As measured, Ag2O3 (Fdd2) has a volume of 12.36 Å³/atom (diffraction) and a formation enthalpy of 33.9 kJ/mol (298 K). With the learned potential PET-MAD, at its own relaxed structure and not DFT's, we obtain for Ag2O3 [P21/m] a volume after relaxation with a machine learning potential of 12.57 Å^3/atom, a formation energy from a machine learning potential at its own optimized geometries of 0.027 eV/atom and a MLIP energy above competing phases (MLIP-relaxed structures) of 154 meV atom⁻¹.
Calculations on Ti2TaVN6 [P-4m2] with the learned potential PET-OMATPES, at its own relaxed structure and not DFT's yield a volume after relaxation with a machine learning potential of 10.65 Å^3/atom, a formation energy from a machine learning potential at its own optimized geometries of -1.256 eV/atom and a MLIP energy above competing phases (MLIP-relaxed structures) of 125 meV atom⁻¹.
With the learned potential PET-MAD, at its own relaxed structure and not DFT's, we obtain for AuAgMgGe [P63mc] a volume after relaxation with a machine learning potential of 18.51 Å^3/atom, a formation energy from a machine learning potential at its own optimized geometries of -0.141 eV/atom and a MLIP energy above competing phases (MLIP-relaxed structures) of 159 meV atom⁻¹.
With the learned potential PET-MAD, at its own relaxed structure and not DFT's, we obtain for Al2C [P63/mmc] a volume after relaxation with a machine learning potential of 13.46 Å^3/atom, a formation energy from a machine learning potential at its own optimized geometries of -0.044 eV/atom and a MLIP energy above competing phases (MLIP-relaxed structures) of 115 meV atom⁻¹.
Calculations on Al4Pt4V11 [R-3m] with the learned potential PET-OMATPES, at its own relaxed structure and not DFT's yield a volume after relaxation with a machine learning potential of 14.16 Å^3/atom, a formation energy from a machine learning potential at its own optimized geometries of -0.502 eV/atom and a MLIP energy above competing phases (MLIP-relaxed structures) of 69 meV atom⁻¹.
Calculations on GaZrAg2 [Pnma] with the learned potential PET-MAD, at its own relaxed structure and not DFT's yield a volume after relaxation with a machine learning potential of 18.21 Å^3/atom, a formation energy from a machine learning potential at its own optimized geometries of -0.154 eV/atom and a MLIP energy above competing phases (MLIP-relaxed structures) of 216 meV atom⁻¹.
Calculations on AgZr2Si [P-1] with the learned potential PET-OMATPES, at its own relaxed structure and not DFT's yield a volume after relaxation with a machine learning potential of 19.04 Å^3/atom, a formation energy from a machine learning potential at its own optimized geometries of -0.578 eV/atom and a MLIP energy above competing phases (MLIP-relaxed structures) of 45 meV atom⁻¹.
Calculations on MoNi2ZnP3 [Pnma] with the learned potential PET-OMATPES, at its own relaxed structure and not DFT's yield a volume after relaxation with a machine learning potential of 13.74 Å^3/atom, a formation energy from a machine learning potential at its own optimized geometries of -0.317 eV/atom and a MLIP energy above competing phases (MLIP-relaxed structures) of 192 meV atom⁻¹.
Calculations on Al7Hf4Nd2 [R-3m] with the learned potential PET-OMat, at its own relaxed structure and not DFT's yield a volume after relaxation with a machine learning potential of 20.26 Å^3/atom, a formation energy from a machine learning potential at its own optimized geometries of -0.405 eV/atom and a MLIP energy above competing phases (MLIP-relaxed structures) of 24 meV atom⁻¹.
With the learned potential PET-MAD, at its own relaxed structure and not DFT's, we obtain for Ta6Si5 [Ibam] a volume after relaxation with a machine learning potential of 15.37 Å^3/atom, a formation energy from a machine learning potential at its own optimized geometries of -0.525 eV/atom and a MLIP energy above competing phases (MLIP-relaxed structures) of 84 meV atom⁻¹.
Calculations on CaAs2 [P21/m] with the learned potential PET-MAD, at its own relaxed structure and not DFT's yield a volume after relaxation with a machine learning potential of 23.08 Å^3/atom, a formation energy from a machine learning potential at its own optimized geometries of -0.858 eV/atom and a MLIP energy above competing phases (MLIP-relaxed structures) of 4 meV atom⁻¹.
Calculations on Ni2CoP2 [Cmcm] with the learned potential PET-OMATPES, at its own relaxed structure and not DFT's yield a volume after relaxation with a machine learning potential of 12.22 Å^3/atom, a formation energy from a machine learning potential at its own optimized geometries of -0.409 eV/atom and a MLIP energy above competing phases (MLIP-relaxed structures) of 102 meV atom⁻¹.
With the learned potential PET-MAD, at its own relaxed structure and not DFT's, we obtain for SrLaAl [P2/m] a volume after relaxation with a machine learning potential of 35.82 Å^3/atom, a formation energy from a machine learning potential at its own optimized geometries of -0.236 eV/atom and a MLIP energy above competing phases (MLIP-relaxed structures) of 68 meV atom⁻¹.
With the learned potential PET-MAD, at its own relaxed structure and not DFT's, we obtain for GeNb2O5 [P-1] a volume after relaxation with a machine learning potential of 15.24 Å^3/atom.
With the learned potential PET-MAD, at its own relaxed structure and not DFT's, we obtain for Ti2Mo4In [I4/mmm] a volume after relaxation with a machine learning potential of 16.65 Å^3/atom, a formation energy from a machine learning potential at its own optimized geometries of -0.137 eV/atom and a MLIP energy above competing phases (MLIP-relaxed structures) of 56 meV atom⁻¹.
With the learned potential PET-MAD, at its own relaxed structure and not DFT's, we obtain for PdNb2Sc [R-3m] a volume after relaxation with a machine learning potential of 18.68 Å^3/atom, a formation energy from a machine learning potential at its own optimized geometries of -0.172 eV/atom and a MLIP energy above competing phases (MLIP-relaxed structures) of 293 meV atom⁻¹.
In experiments on HfO2 (P21/c), the volume is 11.53 Å³/atom (diffraction). In experiments on HfO2 (phase not stated), the formation enthalpy is -271 kcal/mol, or -3.92 eV/atom (298 K). With the learned potential PET-MAD, at its own relaxed structure and not DFT's, we obtain for HfO2 [Pbcn] a volume after relaxation with a machine learning potential of 12.24 Å^3/atom, a formation energy from a machine learning potential at its own optimized geometries of -3.781 eV/atom and a MLIP energy above competing phases (MLIP-relaxed structures) of 29 meV atom⁻¹.
With the learned potential PET-MAD, at its own relaxed structure and not DFT's, we obtain for Cu3BaSbO5 [P-1] a volume after relaxation with a machine learning potential of 13.84 Å^3/atom, a formation energy from a machine learning potential at its own optimized geometries of -1.346 eV/atom and a MLIP energy above competing phases (MLIP-relaxed structures) of 120 meV atom⁻¹.
With the learned potential PET-MAD, at its own relaxed structure and not DFT's, we obtain for Sn5Ta6 [P63/mmc] a volume after relaxation with a machine learning potential of 19.72 Å^3/atom, a formation energy from a machine learning potential at its own optimized geometries of 0.044 eV/atom and a MLIP energy above competing phases (MLIP-relaxed structures) of 102 meV atom⁻¹.
With the learned potential PET-MAD, at its own relaxed structure and not DFT's, we obtain for Bi4Ba3 [Cmcm] a volume after relaxation with a machine learning potential of 39.93 Å^3/atom, a formation energy from a machine learning potential at its own optimized geometries of -0.986 eV/atom and a MLIP energy above competing phases (MLIP-relaxed structures) of 21 meV atom⁻¹.
With the learned potential PET-MAD, at its own relaxed structure and not DFT's, we obtain for Pd3C2 [R-3c] a volume after relaxation with a machine learning potential of 13.47 Å^3/atom, a formation energy from a machine learning potential at its own optimized geometries of 0.691 eV/atom and a MLIP energy above competing phases (MLIP-relaxed structures) of 691 meV atom⁻¹.
With the learned potential PET-MAD, at its own relaxed structure and not DFT's, we obtain for GaO [Pbca] a volume after relaxation with a machine learning potential of 14.31 Å^3/atom, a formation energy from a machine learning potential at its own optimized geometries of -1.745 eV/atom and a MLIP energy above competing phases (MLIP-relaxed structures) of -2 meV atom⁻¹.
With the learned potential PET-MAD, at its own relaxed structure and not DFT's, we obtain for La3TiO6 [Ia-3] a volume after relaxation with a machine learning potential of 15.84 Å^3/atom, a formation energy from a machine learning potential at its own optimized geometries of -3.428 eV/atom and a MLIP energy above competing phases (MLIP-relaxed structures) of 175 meV atom⁻¹.
With the learned potential PET-MAD, at its own relaxed structure and not DFT's, we obtain for Sc2SrO4 [Amm2] a volume after relaxation with a machine learning potential of 13.91 Å^3/atom, a formation energy from a machine learning potential at its own optimized geometries of -3.552 eV/atom and a MLIP energy above competing phases (MLIP-relaxed structures) of 115 meV atom⁻¹.